DFT results

With r²SCAN, we obtain for tetragonal FeSb$_{2}$ (iron diantimonide) (I4/mcm, #140) a volume of 20.5 Å³/atom. Experimentally, FeSb2 (Pnnm) has a volume of 20.32 Å³/atom (diffraction).
With r²SCAN, we obtain for trigonal Sn$_{2}$Ni$_{4}$Mg$_{3}$ (P-3m1, #164) a volume of 14.8 Å³/atom.